First-principles data

Calculations on Cd2Hg2SeTe3 in P3m1 with r²SCAN+rVV10 yield a calculated band gap of 0.00 eV.
With HSE06 hybrid DFT, we obtain for tetragonal V₂W in I4/mmm, tetragonal a calculated band gap of 0.00 eV.
Calculations on Na3Li3H4At2 in C222 with AM05 yield a calculated band gap of 2.90 eV.
With GW (G₀W₀@PBE), we obtain for half-Heusler TiCoSb in F-43m (+2.4% biaxial strain in the (001) plane, other dimensions held) a calculated band gap of 1.34 eV.
Calculations on tetragonal Co₂Pt₂IrAl in P4mm, tetragonal (on the lattice of Co2Pt2NiAl) with optB86b-vdW yield a calculated band gap of 0.00 eV.
With evGW0@r²SCAN, we obtain for Mg5SSeTe3 in R3m (-0.8% uniaxial strain along [0001]) a calculated band gap of 3.28 eV.
With HSE06 hybrid DFT, we obtain for Mg2C3 in C2/m a calculated band gap of 2.31 eV.
Calculations on orthorhombic Mg₃HfZr₂Ir₃Al₃ in Imm2, orthorhombic with PBE0 yield a calculated band gap of 2.14 eV.
With rVV10, we obtain for monoclinic VWS₂Se₂ in Cm, monoclinic a calculated band gap of 0.00 eV.
Calculations on NaLiMgS2 in P3m1 with DFT (PBEsol) yield a calculated band gap of 2.77 eV.
With r2SCAN meta-GGA, we obtain for monoclinic Nb₉Fe₂Ru in C2/m, monoclinic (+2% biaxial strain in the (001) plane) a calculated band gap of 0.00 eV.
Calculations on tetragonal MgLaNS in P4/mmm, tetragonal with DFT-LDA (remark: doubtful: the gap is so narrow that the bands may be crossed or inverted) yield a calculated band gap of 0.08 eV.
Calculations on monoclinic MoWS₂Se₂ in Cm, monoclinic with HISS+SOC yield a calculated band gap of 1.47 eV. When MoWS2Se2 (alloy, P63/mmc) is measured, the optical gap is 1.74 eV (nanostructure, UV-Vis absorbance).
With r²SCAN+SOC, we obtain for orthorhombic Ga₄AlAs₂Bi₃ in Imm2, orthorhombic a calculated band gap of 0.00 eV.
With HSE06 hybrid DFT, we obtain for tetragonal MgAg₃ in I4/mmm, tetragonal a calculated band gap of 0.00 eV.
Calculations on trigonal ScCu₂AlO₄ in P-3m1, trigonal with HSE06 hybrid DFT yield a calculated band gap of 3.39 eV.
Calculations on cubic ScRhNiIn in F-43m, cubic with WC yield a calculated band gap of 0.00 eV.
With r2SCAN meta-GGA, we obtain for hexagonal TiAu₂Ga in P6₃/mmc, hexagonal a calculated band gap of 0.00 eV.
With TASK, we obtain for trigonal Sr₃Ti₂HfO₉ in P-3m1, trigonal a calculated band gap of 3.20 eV.
With HSE06 hybrid DFT, we obtain for PbZn4S3Se2 in C2/m a calculated band gap of 0.66 eV.
Calculations on rhombohedral LaGaO₃ with HSE06 hybrid DFT yield a calculated band gap of 5.47 eV. When LaGaO3 (Pnma) is measured, the band gap is 4.4 eV.
Calculations on orthorhombic Fr₂CsRbPt₂H₄ in Amm2, orthorhombic with PBEsol+SOC yield a calculated band gap of 0.79 eV.
Calculations on AgGaTe2 in I-42d with HSE06 hybrid DFT yield a calculated band gap of 1.19 eV. Experiment gives it a band gap of 1.31 eV (chalcopyrite, 300 K, direct).
Calculations on InGa4P3Sb2 in R3m (+1.5% biaxial strain in the (0001) plane) with DFT-LDA yield a calculated band gap of 0.00 eV.